Computed values

Task: estimate the r²SCAN+D4 result for the (110) surface plane of CsAlSe₂ (cesium aluminum selenide) (Ama2) (8.3 Å film).
Answer: ionization potential 5.19 eV

Task: estimate the HSE06 result for ordered Mg₀.₂₅Zn₀.₇₅Se₀.₇₅Te₀.₂₅(112̄0) (R3m) (10.3 Å film).
Answer: ionization potential 6.00 eV

Task: estimate the r2SCAN result for the (001) surface of BaTeO4 (P21/c) (20.3 Å film).
Answer: ionization potential 5.56 eV

Q: What does vdW-DF3-opt1 give for the (101̄1) surface plane of Sr-Ca-Bi compound SrCa₈Bi₆ (R3̄) (14.8 Å film)?
A: The ionization potential is 3.57 eV.

Q: What does PBEsol give for the (112̄0) surface plane of Cs₂AgAuTe₂ (cesium silver gold telluride) (P6̄m2) (4.7 Å film)?
A: The ionization potential is 3.74 eV.

Q: What does LDA give for CuGaOS(001) (P2₁/c) (8.8 Å film)?
A: The ionization potential is 5.30 eV.

Q: What does HSE06 give for half-Heusler LiGaSi(110) (4.1 Å film)?
A: The ionization potential is 3.61 eV.

Q: What does HSE06 give for the (110) surface of CsAu2P (Cmcm) (8.7 Å film)?
A: The ionization potential is 3.73 eV.

Q: What does LDA give for an ultrathin sheet of LaHBr₂ (P6₃/mmc) (3 layers)?
A: The ionization potential is 7.18 eV.

Task: estimate the r2SCAN result for Sr₂MnO₃F(100) (P4/nmm) (7.6 Å film) (remark: not the ground state).
Answer: ionization potential 3.80 eV

Task: estimate the HSE06 result for the (112̄0) surface plane of FrK₂H₃ (francium potassium hydride) (P3̄m1) (6.2 Å film).
Answer: ionization potential 3.75 eV

Task: estimate the r²SCAN+rVV10+SOC result for an ultrathin sheet of titanium dibromide (C2/m) (3 layers).
Answer: ionization potential 4.48 eV

Q: What does HISS give for Na₃Sr₂CaSb₂Bi(010) (Amm2) (13.9 Å film)?
A: The ionization potential is 2.93 eV.

Task: estimate the PBEsol result for a (11-20) film of YTlGeBr6 (about 14 Å thick (on the ordered crystal's own axes)).
Answer: ionization potential 6.42 eV

Q: What does HSE12 give for a sheet of NaAlP2Se6 (C2) (3 layers)?
A: The ionization potential is 6.89 eV.

Q: What does r2SCAN give for the (010) surface of Tl3SeF (P21/m) (8.4 Å film)?
A: The ionization potential is 4.53 eV.

Task: estimate the r2SCAN result for the (100) surface plane of MgCd₂S₃ (magnesium cadmium sulfide) (Cmc2₁) (6.1 Å film).
Answer: ionization potential 6.49 eV

Q: What does HSE06 give for lanthanum lutetium oxide(112̄0) (P6₃/mmc) (5.7 Å film)?
A: The ionization potential is 4.99 eV.

Task: estimate the HISS result for the (100) surface of V2AgO6 (P-1) (10.4 Å film) (remark: doubtful).
Answer: ionization potential 8.42 eV

Q: What does rVV10 give for an ultrathin sheet of ordered ZrS₁.₅Se₀.₅ (Pmn2₁) (1 layer)?
A: The ionization potential is 6.23 eV.
As measured, ZrS1.5Se0.5 (alloy, P-3m1) has an ionisation energy of 6.74 eV ((001) face, photoemission threshold).

Task: estimate the TM result for lead diselenide(110) (Pa3̄) (10.1 Å film).
Answer: ionization potential 4.36 eV

Q: What does HSE12 give for a (001)-oriented slab of AgBS₂ (about 9 Å thick (on the ordered crystal's own axes), with Se for the outermost S)?
A: The ionization potential is 6.78 eV.

Q: What does r2SCAN give for the (001) surface of VOF (P41212) (4.6 Å film)?
A: The ionization potential is 3.56 eV.

Task: estimate the HSE12 result for the neutral tellurium vacancy (site 2 of 4) in a sheet of Sb₆SeTe₈ (30-atom cell).
Answer: ionization potential 5.24 eV